Computed values

Compound, Space group, System, Functional, Atomic volume [Å^3/atom], experiment
tetragonal Ti4FeNi, P4/mmm, -, AM05, 13.8, -
tetragonal Ta2Sn, I4/mmm, -, DFT-LDA, 18.2, -
hexagonal BaAgBi, P-6m2, -, PET-OMAD-S (machine-learned potential), 32.7, "BaAgBi (P63/mmc): volume = 32.17 Å³/atom (293 K, diffraction)"
ringwoodite (Mg2SiO4), -, -3% [111] uniaxial strain, GAM, 9.4, unstrained Mg2SiO4 (Fd-3m): volume = 9.36 Å³/atom (diffraction)
monoclinic SrTe2, C2/c, -, HSE, 36.8, -
tetragonal ScAl2N3, I-4m2, -0.75% [100] uniaxial strain, GGA-PBEsol, 11.6, -
tetragonal ordered Ca5Mg0.5Cd0.5, I4/mmm, -, GGA-PBEsol, 36.6, -
tetragonal Nb3Au2, I4/mmm, +1.5% [100] uniaxial strain, r²SCAN, 17.8, unstrained Nb3Au2 (I4/mmm): volume = 17.34 Å³/atom (diffraction)